## hexagonal Pt₂TiGa intermetallic [P6₃/mmc], element: Ga
PBEsol, harmonic results
PBEsol frequency of the lowest zone-center optical mode (imaginary given as negative): 47 cm-1
GGA-PBEsol frequency of the top Gamma-point phonon excluding the LO shift: 246 cm-1
min ω_ph(q) over cell-doubling q (PBEsol, < 0 if imaginary): 32 cm-1
most negative imaginary-mode wavenumber calculated with the PBEsol functional (0 if none): 0 cm-1
highest phonon frequency calculated with PBEsol: 256 cm-1
⟨ω_ph⟩ from PBEsol: 153 cm-1

## cubic thorium monoselenide [Fm3̄m], at: X
PBEsol, harmonic results
PBEsol frequency of the lowest zone-center optical mode (imaginary given as negative): 197 cm-1
GGA-PBEsol frequency of the top Gamma-point phonon excluding the LO shift: 197 cm-1
min ω_ph(q) over cell-doubling q (PBEsol, < 0 if imaginary): 27 cm-1
most negative imaginary-mode wavenumber calculated with the PBEsol functional (0 if none): 0 cm-1
highest phonon frequency calculated with PBEsol: 200 cm-1
⟨ω_ph⟩ from PBEsol: 132 cm-1

## cubic MgNiH₃ (magnesium nickel hydride) [Pm3̄m], element: H
PBEsol, harmonic results
PBEsol frequency of the lowest zone-center optical mode (imaginary given as negative): 157 cm-1
GGA-PBEsol frequency of the top Gamma-point phonon excluding the LO shift: 1431 cm-1
min ω_ph(q) over cell-doubling q (PBEsol, < 0 if imaginary): 62 cm-1
most negative imaginary-mode wavenumber calculated with the PBEsol functional (0 if none): 0 cm-1
highest phonon frequency calculated with PBEsol: 1784 cm-1
⟨ω_ph⟩ from PBEsol: 607 cm-1

## tetragonal LaPtSi₃ (lanthanum platinum silicide) [I4mm]
PBEsol, harmonic results
PBEsol frequency of the lowest zone-center optical mode (imaginary given as negative): 105 cm-1
GGA-PBEsol frequency of the top Gamma-point phonon excluding the LO shift: 388 cm-1
min ω_ph(q) over cell-doubling q (PBEsol, < 0 if imaginary): 76 cm-1
most negative imaginary-mode wavenumber calculated with the PBEsol functional (0 if none): 0 cm-1
highest phonon frequency calculated with PBEsol: 409 cm-1
⟨ω_ph⟩ from PBEsol: 212 cm-1

## cubic HfAuAl intermetallic [F4̄3m], element: Au
PBEsol, harmonic results
PBEsol frequency of the lowest zone-center optical mode (imaginary given as negative): 163 cm-1
GGA-PBEsol frequency of the top Gamma-point phonon excluding the LO shift: 259 cm-1
min ω_ph(q) over cell-doubling q (PBEsol, < 0 if imaginary): 72 cm-1
most negative imaginary-mode wavenumber calculated with the PBEsol functional (0 if none): 0 cm-1
highest phonon frequency calculated with PBEsol: 294 cm-1
⟨ω_ph⟩ from PBEsol: 171 cm-1

## tetragonal lithium nickel oxide [I4₁/amd]
PBEsol, harmonic results
PBEsol frequency of the lowest zone-center optical mode (imaginary given as negative): 171 cm-1
GGA-PBEsol frequency of the top Gamma-point phonon excluding the LO shift: 572 cm-1
min ω_ph(q) over cell-doubling q (PBEsol, < 0 if imaginary): 140 cm-1
most negative imaginary-mode wavenumber calculated with the PBEsol functional (0 if none): 0 cm-1
highest phonon frequency calculated with PBEsol: 590 cm-1
⟨ω_ph⟩ from PBEsol: 371 cm-1
lab value: LiNiO2 (R-3m): highest zone-centre phonon 545 cm⁻¹ (powder, Raman scattering)

## trigonal KScCr₂O₈ (potassium scandium chromium oxide) [P3̄]
PBEsol, harmonic results
PBEsol frequency of the lowest zone-center optical mode (imaginary given as negative): 39 cm-1
GGA-PBEsol frequency of the top Gamma-point phonon excluding the LO shift: 1024 cm-1
min ω_ph(q) over cell-doubling q (PBEsol, < 0 if imaginary): -31 cm-1
most negative imaginary-mode wavenumber calculated with the PBEsol functional (0 if none): -31 cm-1
highest phonon frequency calculated with PBEsol: 1036 cm-1

## monoclinic NbKB₂O₆ [Cc]
PBEsol, harmonic results
PBEsol frequency of the lowest zone-center optical mode (imaginary given as negative): 53 cm-1
GGA-PBEsol frequency of the top Gamma-point phonon excluding the LO shift: 1401 cm-1
min ω_ph(q) over cell-doubling q (PBEsol, < 0 if imaginary): 24 cm-1
most negative imaginary-mode wavenumber calculated with the PBEsol functional (0 if none): 0 cm-1
highest phonon frequency calculated with PBEsol: 1495 cm-1
⟨ω_ph⟩ from PBEsol: 499 cm-1

## tetragonal NbTiSr₂O₅S [P4mm]
PBEsol, harmonic results
PBEsol frequency of the lowest zone-center optical mode (imaginary given as negative): 78 cm-1
GGA-PBEsol frequency of the top Gamma-point phonon excluding the LO shift: 635 cm-1
min ω_ph(q) over cell-doubling q (PBEsol, < 0 if imaginary): 42 cm-1
most negative imaginary-mode wavenumber calculated with the PBEsol functional (0 if none): 0 cm-1
highest phonon frequency calculated with PBEsol: 793 cm-1
⟨ω_ph⟩ from PBEsol: 295 cm-1

## tetragonal CaPtN (calcium platinum nitride) [P4₂/mmc]
PBEsol, harmonic results
PBEsol frequency of the lowest zone-center optical mode (imaginary given as negative): 63 cm-1
GGA-PBEsol frequency of the top Gamma-point phonon excluding the LO shift: 900 cm-1
min ω_ph(q) over cell-doubling q (PBEsol, < 0 if imaginary): 43 cm-1
most negative imaginary-mode wavenumber calculated with the PBEsol functional (0 if none): 0 cm-1
highest phonon frequency calculated with PBEsol: 1003 cm-1
⟨ω_ph⟩ from PBEsol: 277 cm-1

## Ni3Be2Zn [P4/mmm]
PBEsol, harmonic results
PBEsol frequency of the lowest zone-center optical mode (imaginary given as negative): 138 cm-1
GGA-PBEsol frequency of the top Gamma-point phonon excluding the LO shift: 524 cm-1
min ω_ph(q) over cell-doubling q (PBEsol, < 0 if imaginary): 76 cm-1
most negative imaginary-mode wavenumber calculated with the PBEsol functional (0 if none): 0 cm-1
highest phonon frequency calculated with PBEsol: 525 cm-1
⟨ω_ph⟩ from PBEsol: 294 cm-1

## tetragonal YTcSi (yttrium technetium silicide) [P4/nmm], element: Y
PBEsol, harmonic results
PBEsol frequency of the lowest zone-center optical mode (imaginary given as negative): 116 cm-1
GGA-PBEsol frequency of the top Gamma-point phonon excluding the LO shift: 354 cm-1
min ω_ph(q) over cell-doubling q (PBEsol, < 0 if imaginary): 42 cm-1
most negative imaginary-mode wavenumber calculated with the PBEsol functional (0 if none): 0 cm-1
highest phonon frequency calculated with PBEsol: 356 cm-1
⟨ω_ph⟩ from PBEsol: 199 cm-1

## hexagonal MgBC [P6̄m2]
PBEsol, harmonic results
PBEsol frequency of the lowest zone-center optical mode (imaginary given as negative): 275 cm-1
GGA-PBEsol frequency of the top Gamma-point phonon excluding the LO shift: 1039 cm-1
min ω_ph(q) over cell-doubling q (PBEsol, < 0 if imaginary): -98 cm-1
most negative imaginary-mode wavenumber calculated with the PBEsol functional (0 if none): -171 cm-1
highest phonon frequency calculated with PBEsol: 1053 cm-1

## tetragonal CaIrSi₃ (calcium iridium silicide) [I4mm], element: Ir
PBEsol, harmonic results
PBEsol frequency of the lowest zone-center optical mode (imaginary given as negative): 140 cm-1
GGA-PBEsol frequency of the top Gamma-point phonon excluding the LO shift: 388 cm-1
min ω_ph(q) over cell-doubling q (PBEsol, < 0 if imaginary): 75 cm-1
most negative imaginary-mode wavenumber calculated with the PBEsol functional (0 if none): 0 cm-1
highest phonon frequency calculated with PBEsol: 440 cm-1
⟨ω_ph⟩ from PBEsol: 225 cm-1

## hexagonal SrIr₃Ge₂ (strontium iridium germanide) [P6/mmm], element: Ge
PBEsol, harmonic results
PBEsol frequency of the lowest zone-center optical mode (imaginary given as negative): 73 cm-1
GGA-PBEsol frequency of the top Gamma-point phonon excluding the LO shift: 272 cm-1
highest phonon frequency calculated with PBEsol: 294 cm-1

## tetragonal Ti₂WGe₂ (titanium tungsten germanide) [P4/mbm], element: Ge
PBEsol, harmonic results
PBEsol frequency of the lowest zone-center optical mode (imaginary given as negative): 88 cm-1
GGA-PBEsol frequency of the top Gamma-point phonon excluding the LO shift: 345 cm-1
min ω_ph(q) over cell-doubling q (PBEsol, < 0 if imaginary): 78 cm-1
most negative imaginary-mode wavenumber calculated with the PBEsol functional (0 if none): 0 cm-1
highest phonon frequency calculated with PBEsol: 355 cm-1
⟨ω_ph⟩ from PBEsol: 208 cm-1

## orthorhombic zirconium monogermanide [Cmcm], element: Ge
PBEsol, harmonic results
PBEsol frequency of the lowest zone-center optical mode (imaginary given as negative): 101 cm-1
GGA-PBEsol frequency of the top Gamma-point phonon excluding the LO shift: 255 cm-1
min ω_ph(q) over cell-doubling q (PBEsol, < 0 if imaginary): 73 cm-1
most negative imaginary-mode wavenumber calculated with the PBEsol functional (0 if none): 0 cm-1
highest phonon frequency calculated with PBEsol: 265 cm-1
⟨ω_ph⟩ from PBEsol: 180 cm-1

## Rb2Sr(TeO3)2 [R-3]
PBEsol, harmonic results
PBEsol frequency of the lowest zone-center optical mode (imaginary given as negative): 54 cm-1
GGA-PBEsol frequency of the top Gamma-point phonon excluding the LO shift: 726 cm-1
min ω_ph(q) over cell-doubling q (PBEsol, < 0 if imaginary): 31 cm-1
most negative imaginary-mode wavenumber calculated with the PBEsol functional (0 if none): 0 cm-1
highest phonon frequency calculated with PBEsol: 738 cm-1
⟨ω_ph⟩ from PBEsol: 251 cm-1

## monoclinic KAsH₂ [C2], element: K
PBEsol, harmonic results
PBEsol frequency of the lowest zone-center optical mode (imaginary given as negative): 76 cm-1
GGA-PBEsol frequency of the top Gamma-point phonon excluding the LO shift: 1983 cm-1
min ω_ph(q) over cell-doubling q (PBEsol, < 0 if imaginary): 37 cm-1
most negative imaginary-mode wavenumber calculated with the PBEsol functional (0 if none): 0 cm-1
highest phonon frequency calculated with PBEsol: 2035 cm-1
⟨ω_ph⟩ from PBEsol: 531 cm-1

## LuPO4 [Cmcm]
PBEsol, harmonic results
PBEsol frequency of the lowest zone-center optical mode (imaginary given as negative): 54 cm-1
GGA-PBEsol frequency of the top Gamma-point phonon excluding the LO shift: 1072 cm-1
min ω_ph(q) over cell-doubling q (PBEsol, < 0 if imaginary): 41 cm-1
most negative imaginary-mode wavenumber calculated with the PBEsol functional (0 if none): 0 cm-1
highest phonon frequency calculated with PBEsol: 1163 cm-1
⟨ω_ph⟩ from PBEsol: 465 cm-1
lab value: LuPO4 (I41/amd): highest zone-centre phonon 1067 cm⁻¹ (295 K, micro-Raman)

## rhombohedral LiBiSe₂ (lithium bismuth selenide) [R3̄m]
PBEsol, harmonic results
PBEsol frequency of the lowest zone-center optical mode (imaginary given as negative): 69 cm-1
GGA-PBEsol frequency of the top Gamma-point phonon excluding the LO shift: 230 cm-1
min ω_ph(q) over cell-doubling q (PBEsol, < 0 if imaginary): 32 cm-1
most negative imaginary-mode wavenumber calculated with the PBEsol functional (0 if none): 0 cm-1
maximum phonon frequency (PBEsol): 289 cm-1
⟨ω_ph⟩ from PBEsol: 124 cm-1

## cubic ScAuGe (scandium gold germanide) [F4̄3m], element: Au
PBEsol, harmonic results
PBEsol frequency of the lowest zone-center optical mode (imaginary given as negative): 166 cm-1
GGA-PBEsol frequency of the top Gamma-point phonon excluding the LO shift: 229 cm-1
min ω_ph(q) over cell-doubling q (PBEsol, < 0 if imaginary): 62 cm-1
most negative imaginary-mode wavenumber calculated with the PBEsol functional (0 if none): 0 cm-1
highest phonon frequency calculated with PBEsol: 269 cm-1
⟨ω_ph⟩ from PBEsol: 162 cm-1

## tetragonal Pd₂AgH₂ (palladium silver hydride) [I4/mmm], element: H
PBEsol, harmonic results
PBEsol frequency of the lowest zone-center optical mode (imaginary given as negative): 91 cm-1
GGA-PBEsol frequency of the top Gamma-point phonon excluding the LO shift: 528 cm-1
min ω_ph(q) over cell-doubling q (PBEsol, < 0 if imaginary): 51 cm-1
most negative imaginary-mode wavenumber calculated with the PBEsol functional (0 if none): 0 cm-1
highest phonon frequency calculated with PBEsol: 684 cm-1
⟨ω_ph⟩ from PBEsol: 265 cm-1

## rutile titanium dioxide [P4₂/mnm]
PBEsol, harmonic results
PBEsol frequency of the lowest zone-center optical mode (imaginary given as negative): 62 cm-1
GGA-PBEsol frequency of the top Gamma-point phonon excluding the LO shift: 795 cm-1
min ω_ph(q) over cell-doubling q (PBEsol, < 0 if imaginary): 52 cm-1
most negative imaginary-mode wavenumber calculated with the PBEsol functional (0 if none): -19 cm-1
highest phonon frequency calculated with PBEsol: 795 cm-1
lab value: highest zone-centre phonon 826 cm⁻¹ (rutile, Raman)

## tetragonal TbB₂C₂ [P4/mbm], element: Tb
PBEsol, harmonic results
PBEsol frequency of the lowest zone-center optical mode (imaginary given as negative): 120 cm-1
GGA-PBEsol frequency of the top Gamma-point phonon excluding the LO shift: 1340 cm-1
min ω_ph(q) over cell-doubling q (PBEsol, < 0 if imaginary): 98 cm-1
most negative imaginary-mode wavenumber calculated with the PBEsol functional (0 if none): 0 cm-1
highest phonon frequency calculated with PBEsol: 1345 cm-1
⟨ω_ph⟩ from PBEsol: 585 cm-1

## Ti2MoGe2 [P4/mbm], element: Ge
PBEsol, harmonic results
PBEsol frequency of the lowest zone-center optical mode (imaginary given as negative): 102 cm-1
GGA-PBEsol frequency of the top Gamma-point phonon excluding the LO shift: 341 cm-1
min ω_ph(q) over cell-doubling q (PBEsol, < 0 if imaginary): 86 cm-1
most negative imaginary-mode wavenumber calculated with the PBEsol functional (0 if none): 0 cm-1
highest phonon frequency calculated with PBEsol: 349 cm-1
⟨ω_ph⟩ from PBEsol: 214 cm-1

## half-Heusler CuMgSb, element: Sb
PBEsol, harmonic results
PBEsol frequency of the lowest zone-center optical mode (imaginary given as negative): 166 cm-1
GGA-PBEsol frequency of the top Gamma-point phonon excluding the LO shift: 219 cm-1
min ω_ph(q) over cell-doubling q (PBEsol, < 0 if imaginary): 70 cm-1
most negative imaginary-mode wavenumber calculated with the PBEsol functional (0 if none): 0 cm-1
highest phonon frequency calculated with PBEsol: 269 cm-1
⟨ω_ph⟩ from PBEsol: 158 cm-1

## cubic HfGe (hafnium germanide) [Fm3̄m], element: Ge
PBEsol, harmonic results
PBEsol frequency of the lowest zone-center optical mode (imaginary given as negative): 228 cm-1
GGA-PBEsol frequency of the top Gamma-point phonon excluding the LO shift: 228 cm-1
min ω_ph(q) over cell-doubling q (PBEsol, < 0 if imaginary): 68 cm-1
most negative imaginary-mode wavenumber calculated with the PBEsol functional (0 if none): 0 cm-1
highest phonon frequency calculated with PBEsol: 231 cm-1
⟨ω_ph⟩ from PBEsol: 158 cm-1

## TlScSe2 [R-3m]
PBEsol, harmonic results
PBEsol frequency of the lowest zone-center optical mode (imaginary given as negative): 49 cm-1
GGA-PBEsol frequency of the top Gamma-point phonon excluding the LO shift: 264 cm-1
min ω_ph(q) over cell-doubling q (PBEsol, < 0 if imaginary): 33 cm-1
most negative imaginary-mode wavenumber calculated with the PBEsol functional (0 if none): 0 cm-1
highest phonon frequency calculated with PBEsol: 285 cm-1
⟨ω_ph⟩ from PBEsol: 121 cm-1

## orthorhombic CeCr₂B₆ (cerium chromium boride) [Immm]
PBEsol, harmonic results
PBEsol frequency of the lowest zone-center optical mode (imaginary given as negative): 176 cm-1
GGA-PBEsol frequency of the top Gamma-point phonon excluding the LO shift: 915 cm-1
min ω_ph(q) over cell-doubling q (PBEsol, < 0 if imaginary): 123 cm-1
most negative imaginary-mode wavenumber calculated with the PBEsol functional (0 if none): 0 cm-1
highest phonon frequency calculated with PBEsol: 922 cm-1
⟨ω_ph⟩ from PBEsol: 504 cm-1

## hexagonal antiperovskite Ba₃SbN
PBEsol, harmonic results
PBEsol frequency of the lowest zone-center optical mode (imaginary given as negative): 31 cm-1
GGA-PBEsol frequency of the top Gamma-point phonon excluding the LO shift: 442 cm-1
min ω_ph(q) over cell-doubling q (PBEsol, < 0 if imaginary): 9 cm-1
most negative imaginary-mode wavenumber calculated with the PBEsol functional (0 if none): 0 cm-1
highest phonon frequency calculated with PBEsol: 442 cm-1
⟨ω_ph⟩ from PBEsol: 122 cm-1

## C15 Zn₂Mg
PBEsol, harmonic results
PBEsol frequency of the lowest zone-center optical mode (imaginary given as negative): 81 cm-1
GGA-PBEsol frequency of the top Gamma-point phonon excluding the LO shift: 277 cm-1
min ω_ph(q) over cell-doubling q (PBEsol, < 0 if imaginary): 68 cm-1
most negative imaginary-mode wavenumber calculated with the PBEsol functional (0 if none): 0 cm-1
highest phonon frequency calculated with PBEsol: 277 cm-1
⟨ω_ph⟩ from PBEsol: 152 cm-1